Calculated properties

- Mn3PtN [P-4m2]: LDA atomic volume 10.6 Å3/atom [experiment: Mn3PtN (Pm-3m): volume 12.53 Å³/atom (diffraction)]